Computed values

Compound; Symmetry; System; measured; Functional; Remark; Result
Hf2SnV2Te10; P-3m1; -; -; r²SCAN; -; "DOS within ~0.4 eV of EF 0.496 states/eV per atom; DOS spin polarization near EF 46.83 %; largest atomic spin magnetic moment 1.728 μB"
PbSiC₃; R3m; fixed GeSiC₃ cell; -; rev-vdW-DF2; -; DOS within ~0.2 eV of EF 0.184 states/eV per atom
SrCaNI; R3̄m; -; -; HSE06; -; calculated VBM–CBM gap 3.12 eV
C₂N₄O₄S₃; C2/c; under 3 GPa pressure; C2N4O4S3 (C2/c) at ambient pressure: volume = 15.61 Å³/atom (293 K, diffraction); r2SCAN+D3(BJ); -; volume per atom 13.0 Å³/atom
BaGe₂P₂; R3̄m; -; BaGe2P2 (P42mc): density = 4.6 g/cm³ (single crystal, measured density); rev-vdW-DF2; -; "density 4.832 g/cc; mean distance to the closest neighbouring atom 2.676 Å; lattice constant a 3.953 Å; cell length c 26.25 Å; average distance from the Ba site to its 6 nearest neighbors 3.161 Å"
C20H19NO4; P-1; -3.6% biaxial strain in the (010) plane, other dimensions held; -; HSE06+D3(BJ); -; calculated direct band gap 2.674 eV
Nb7Sn; I4/mmm; -; -; rev-vdW-DF2; -; ΔEf 0.01 eV/atom
Nb₃Co₂PtSi₃; P3m1; -; -; LDA; -; calculated VBM–CBM gap 0.00 eV
VRuCoAl; P4mm; -; -; mBEEF; -; total magnetic moment per atom 0.29 Bohr magnetons per atom
AgInSn; R3m; -; -; MS-PBEl; -; volume per atom 23.0 Å³/atom
AcMnTeO₆; P312; -; -; r²SCAN; -; "DOS spin polarization near EF 99.99 %; largest atomic spin magnetic moment 3.757 μB"
Ga₄AlInN₆; R3; -; -; r²SCAN; -; "directionally averaged hole effective mass (harmonic mean) 0.465 m₀; Voigt–Reuss–Hill shear modulus 103.5 GPa; E_Hill 262.2 GPa; elastic stiffness c11 340.3 GPa; elastic stiffness c12 130.4 GPa"
CdS; P3m1; -; CdS (hexagonal (greenockite)): band gap = 2.42 eV (direct); GW (G0W0@r2SCAN); -; calculated VBM–CBM gap 2.15 eV
Mg₄Au₃Pb; R3̄m; -; -; PBEsol; -; volume per atom 19.0 Å³/atom
Rb₂SrZn₂S₄; C2/m; -; -; HSE06; -; calculated VBM–CBM gap 3.36 eV
SrSnZnSb₂; Cmc2₁; -; -; optPBE-vdW; -; DOS within ~0.2 eV of EF 0.138 states/eV per atom
Sr₂RuS₄; I4/mmm; -; -; SCAN+rVV10; -; volume per atom 22.5 Å³/atom
MgLa₂Zn₃; P4/mmm; +1.5% shear deformation between [110] and [001]; -; AM05; -; DOS within ~0.2 eV of EF 0.828 states/eV per atom
Fe7Ni; Pmmm; -; -; r²SCAN; -; bulk modulus B0 181 GPa
Ac2OH4; R-3m; -; -; r²SCAN; -; "directionally averaged hole effective mass (harmonic mean) 0.637 m₀; Voigt–Reuss–Hill shear modulus 33.21 GPa; E_Hill 87.60 GPa; elastic stiffness c11 153.4 GPa; elastic stiffness c12 81.32 GPa"
CoAgCu₆; P2/m; -; -; PBEsol+DMFT; -; "largest screened d-shell local moment in the paramagnetic phase 1.336 μB; maximum equal-time d-shell moment 1.722 μB; quasiparticle mass enhancement factor m*/mb 3.368"
LaAg₂O₄; I4₁/a; -; -; PBEsol; -; calculated VBM–CBM gap 0.00 eV
Ge5Se7; C2/m; -; -; PET-OMat-S (machine-learned potential); "doubtful: it relaxed to a cell whose proportions differ from the given one's by over 8%; without LO-TO splitting"; maximum zone-center phonon frequency (no LO-TO splitting) 232 cm⁻¹
YbNi₂As₂; I4/mmm; (100) plane strained biaxially by -1%; -; HSE06; -; calculated VBM–CBM gap 0.00 eV
Pd₆AuCu; P4/mmm; -1.2% strain applied along the [001] axis; -; EAM (force field); -; volume per atom 14.7 Å³/atom
AmSb; R3̄m; -; -; PBEsol+SOC; -; calculated VBM–CBM gap 0.00 eV
RbCoO₆I; P312; -; -; TM; -; "DOS within ~0.2 eV of EF 0.459 states/eV per atom; DOS spin polarization near EF -99.88 %; largest atomic spin magnetic moment 0.666 μB"
Cs₂LiCoI₆; P3̄m1; -; -; WC; -; ΔEf -1.32 eV/atom
BaZn₂Bi₂; I4/mmm; -; -; BEEF-vdW; -; DOS within ~0.2 eV of EF 0.273 states/eV per atom
In₃Al₂Sb₃As₂; Cm; under 1.5 GPa pressure; -; vdW-DF-C09; -; calculated VBM–CBM gap 0.21 eV
Pb3LaSe4; Cmmm; -; -; HSE06; -; DOS within ~0.2 eV of EF 0.276 states/eV per atom
ScSiTe₃; P3̄1m; -; -; LDA; -; ΔEf -0.65 eV/atom